(11-20)-oriented GaHgScO4 surface [R3m, no. 160], 5.0 Å thick film by PBEsol => surface energy 0.63 J/m²
ordered Sn2.5Ge0.5N4 [Pm, no. 6] by PBEsol => highest zone-centre vibration of the computed cell 808.2 cm⁻¹
rhombohedral dibismuth triselenide [R-3m, no. 166], 2D form, 2 ML by optB88-vdW => electron affinity 5.31 eV
(11-20)-oriented Ta2CAl surface [R-3m, no. 166], 7.7 Å thick film by PBE => work function 3.33 eV
(100)-oriented NiCoB2 surface [Pmn2_1, no. 31], 7.4 Å thick film by LDA => density of states at the Fermi level 0.702 states/eV per atom
Mg6CoNi2 [P2] by PBEsol => formation energy -0.06 eV per atom
(10-10)-oriented 6H-zinc monosulfide surface, 11.1 Å thick film by PBE => mean distance to the nearest neighbour 2.267 Å, distance between the film's outermost nuclei 10.49 Å, shortest distance between two atoms 2.103 Å
TaMn2 [P63/mmc], (10-10) surface, 8.2 Å film by PBEsol (remark: doubtful) => density of states within about 0.2 eV of the Fermi level 1.502 states/eV per atom
(11-20)-oriented NiAs-type nickel monotelluride surface, 6.0 Å thick film by LDA => density of states within about 0.2 eV of the Fermi level 0.750 states/eV per atom
AlBSb2 [R3m, no. 160], V(Sb)⁰ defect (next to 3 Al and 1 B), 28 atoms/cell by r2SCAN => mean outward shift of the defect site's first shell of neighbours -0.381 Å, largest shift of a host atom 0.624 Å
PdTa2S6 [C2/m, no. 12] by PBE+D3(BJ) => lattice constant a 11.58 Å, lattice constant b 3.247 Å, lattice constant c 9.843 Å, density 6.532 g/cm³, mean distance to the nearest neighbour 2.401 Å, β of the conventional cell 114.8 ° [expt.: a = 11.787, b = 3.272, c = 9.971 Å (diffraction, on the paper's own axes)]
rhombohedral moly disulfide, 2D form, 2 ML by PBE0@PBE (remark: doubtful) => ionization potential 5.91 eV [expt.: MoS2 (2H monolayer, P63/mmc): ionisation energy = 6.02 eV (monolayer, UPS)]
ordered GaTe0.25Se0.25S0.5 [P3m1, no. 156] by PBE+D3(BJ) => lattice constant a 3.780 Å, lattice constant c 15.73 Å
NbCo3 [P63/mmc], (0001) surface, 4.1 Å film by MACE-MPA-0 (machine-learned potential) => surface energy 2.19 J/m²
Lu2Al2GeSi [Imm2], (100) surface, 5.9 Å film by PBE => calculated band gap 0.00 eV
Fe9ThGd2 [R3m, no. 160] by PBEsol => volume 14.5 Å³ per atom
Pt2Mo-type VNi2 [Immm], neutral Ni vacancy, 27-atom cell, Ni-rich by PET-OMat-S (machine-learned potential) => formation energy 2.04 eV
Al2CrMnO4Cl4 [Fmm2, no. 42], 2D form, 1L by rVV10 (remark: doubtful) => electron affinity 5.87 eV
15R-carborundum, P(Si) defect (site 3 of 5), 1-in-20 replacement by r2SCAN (remark: doubtful) => net spin moment of the cell 0.100 μB, largest spin moment on one atom 0.002 μB
(11-20)-oriented In4AuPt surface [R-3m, no. 166], 7.0 Å thick film by PBEsol (remark: doubtful) => density of states within about 0.2 eV of the Fermi level 0.433 states/eV per atom
GeSi2O6 [C2, no. 5], Al(Si) defect, with 25% aluminum by PBE => net spin moment of the cell 1 μB, largest spin moment on one atom 0.155 μB
(010)-oriented alpha-divanadium pentoxide surface, 5.8 Å thick film by PBEsol => mean distance to the nearest neighbour 1.699 Å, distance between the film's outermost nuclei 4.386 Å, shortest distance between two atoms 1.599 Å
(10-10)-oriented wurtzite indium mononitride surface, 15.5 Å thick film by optB88-vdW => electron affinity 5.06 eV [expt.: InN (P63mc): electron affinity = 5.7 eV]
lanthanum iron oxide [R-3c, no. 167] by PBEsol => formation energy -2.50 eV per atom [expt.: LaFeO3 (Pnma): formation enthalpy = -1351 kJ/mol (compiled experimental thermochemistry)]